Calculated properties

Crystal, Space group, System, Functional, Result, experimental value
Ni5CuSb2, R-3m, "R-3m-ordered, unlike-pair fraction 50%", r2SCAN, density 9.296 g/cc; mean nearest-neighbour (NN) spacing 2.450 Å; unit-cell edge length a 4.117 Å; unit-cell parameter c 43.84 Å, -
epsilon-Ti2N, P42/mnm, -, PBEsol, elastic modulus C33 461.0 GPa; elastic modulus C44 149.6 GPa; Poisson's ratio (Hill) 0.256; longitudinal wave velocity of the polycrystalline aggregate 8.794 km s⁻¹; v_t (polycrystal) 5.039 km s⁻¹; Debye temperature from elastic wave velocities 727.3 K, -
PuRh3, Pm-3m, -, PBEsol, mean Fermi speed 1.055 10⁵ m/s, -
corundum-type Ti2O3, -, -, GFN1-xTB (tight binding), volume per atom 9.5 Å³/atom, volume 10.53 Å³/atom (diffraction)
SrPbMgH6, P3m1, fixed BaSrMgH6 cell, N12, polycrystalline shear modulus in the Voigt-Reuss-Hill approximation 22.79 GPa; E_Hill 50.70 GPa; elastic modulus C11 57.67 GPa; elastic modulus C12 5.25 GPa; elastic modulus C13 6.35 GPa, -
GaInCr2O8, P-3m1, -, r2SCAN, hole conductivity effective mass (directional harmonic mean) 1.197 mₑ, -
Ag4Al3GaTe8, Cm, "uniaxial [001] strain of -4.5%, laterally clamped", r2SCAN, mean nearest-neighbour (NN) spacing 2.584 Å; shortest bond length from Ag to its first coordination sphere 2.696 Å; longest Ag–X distance (X = first-shell neighbor) 2.775 Å, -
Au2Sn3Pb, Pn-3m, -, r2SCAN, volume per atom 26.0 Å³/atom, -
CoCu6Al, P4/mmm, -, PET-OMat-S (machine-learned potential), K_0 142 GPa, -
In4Pd6SnPb, C2/m, +0.5% (100) biaxial strain, r2SCAN, longest Pd–X distance (X = first-shell neighbor) 3.595 Å; lattice strain perpendicular to the (100) planes -0.548 %, -
Ti2ZrTaW4Si4, Amm2, -, PBEsol, volume per atom 15.0 Å³/atom, -
Mn3SnGe2, P6/mmm, -, SevenNet-0 (machine-learned potential), E_form -0.12 eV/atom, -